Task: estimate the r²SCAN result for WMo3TiC5 [Amm2, orthorhombic] (on the lattice of WMo3CrC5).
Answer: average distance from each atom to its closest neighbor 2.157 Å and mean Ti-site bond distance (CN = 6) 2.192 Å

Q: What does r²SCAN give for TaRuPt4 [F-43m]?
A: The bulk modulus B0 is 255 GPa.

Measurements on C16H30Si2 (P-1) at ambient pressure find a volume of 9.78 Å³/atom (178 K, diffraction).
Task: estimate the r2SCAN+D3(BJ) result for C16H30Si2 [P-1, triclinic] (at 0.5 GPa).
Answer: average volume per atom 8.5 A^3/atom

Q: What does GGA-PBEsol give for Li4Nb4SO7 [Cm] (+0.75% biaxial strain in the (001) plane)?
A: The average volume per atom is 10.4 A^3/atom.

Task: estimate the TASK result for hexagonal LiO (+1.5% uniaxial strain along [1-100]).
Answer: median photon energy hν for optical transitions 12.66 eV

Q: What does PET-OMat-S (machine-learned potential) give for RuCu3Al5 [I-4m2, tetragonal]?
A: The single-crystal elastic constant C44 is 47.74 GPa, the Poisson's ratio (Voigt–Reuss–Hill average) is 0.361, the speed of sound (longitudinal, polycrystalline) is 5.547 km/s, the speed of sound (shear waves, polycrystal) is 2.591 km/s and the Debye temperature (elastic) is 346.6 K.

Task: estimate the MACE-MPA-0 (machine-learned potential) result for CeZnCd [P-62m, hexagonal].
Answer: E_form -0.23 eV atom⁻¹

Task: estimate the r²SCAN result for BaCuTe2 [P4/nmm, tetragonal] (+0.5% biaxial strain in the (001) plane).
Answer: DOS within ~0.2 eV of EF 0.232 states/eV per atom, strain-induced change in total energy 0.484 meV per atom and mean in-plane stress (negative in compression) 0.432 GPa

Q: What does PBEsol+DMFT give for NbIrCuAl5 [P3m1]?
A: The highest long-lived on-site d-electron moment in the paramagnetic (PM) phase is 0.209 μB, the instantaneous d-shell moment (maximum over sites) is 1.773 μB and the quasiparticle mass enhancement 1/Z is 1.086.

Task: estimate the r2SCAN+rVV10 result for C8H6N2O2S4 [P-1, triclinic].
Answer: hole conductivity effective mass (directional harmonic mean) 0.764 m₀

Q: What does rev-vdW-DF2 give for NbWMoS6 [P3m1, trigonal]?
A: The DOS within ~0.2 eV of EF is 0.301 states/eV per atom.

Q: What does MACE-MPA-0 (machine-learned potential) give for YFe2GeP [I4mm, tetragonal] (-2.4% uniaxial strain along [110])?
A: The strain-induced change in total energy is 4.682 meV per atom and the uniaxial stress (tension positive) is -4.273 GPa.

Q: What does GGA-PBEsol give for Ni5LiP [P4/mmm, tetragonal] (+3% uniaxial strain along [110])?
A: The DOS within ~0.2 eV of EF is 1.143 states/eV per atom, the spin polarisation in the vicinity of the Fermi level is -19.90 %, the maximum spin magnetic moment on a single atom is 0.147 μB, the strain-induced change in total energy is 5.049 meV per atom and the uniaxial stress (tension positive) is 4.577 GPa.

Task: estimate the HLE17 result for C8H6S2 [P21/c, monoclinic] (-1.5% uniaxial strain along [001]).
Answer: hole conductivity effective mass (directional harmonic mean) 7.821 m₀

Task: estimate the PBEsol+SOC result for CuCoS2 [P63/mmc, hexagonal] (remark: doubtful: the gap is so narrow that the bands may be crossed or inverted).
Answer: computed direct band gap 0.580 eV

Measurements on Sb (amorphous) at ambient pressure find a band gap of 0.1 eV.
Task: estimate the PBEsol+SOC result for bcc Sb (at 2 GPa).
Answer: computed band gap 0.00 eV

Task: estimate the AM05 result for CoSc2O [R-3m, rhombohedral].
Answer: DOS within ~0.2 eV of EF 0.689 states/eV per atom and mean Fermi velocity ⟨vF⟩ 3.071 10⁵ m/s

Task: estimate the rVV10 result for C17H22B10 [P-1, triclinic] (at 2 GPa) (remark: doubtful: the cell isn't fully relaxed).
Answer: hole conductivity effective mass (directional harmonic mean) 3.019 m₀

Q: What does PET-OMat-S (machine-learned potential) give for PtPd6Hg [P4/mmm, tetragonal] (remark: without LO-TO splitting)?
A: The highest optical phonon frequency at Γ is 194 cm-1.

Task: estimate the LDA result for Pb3ZnS3Se [R3m, rhombohedral] (remark: doubtful: it includes the strain energy of another functional's geometry).
Answer: E_form -0.61 eV atom⁻¹

Q: What does SG4 give for W2Ru4IrPt [C2, monoclinic] (C2 order)?
A: The DOS within ~0.4 eV of EF is 0.560 states/eV per atom.

Q: What does LDA give for zinc-blende Si0.5Ge0.5 [F-43m, cubic] (-1.2% uniaxial strain along [001])?
A: The average volume per atom is 20.6 A^3/atom.

Task: estimate the PET-MAD-S 1.6 (machine-learned potential) result for ordered Mg0.5Cd0.5SiAs2 [Ama2, orthorhombic].
Answer: E_form -0.21 eV atom⁻¹

Task: estimate the PET-OMAD-S (machine-learned potential) result for ordered Rb0.5K0.5C [P-1, triclinic].
Answer: average volume per atom 26.8 A^3/atom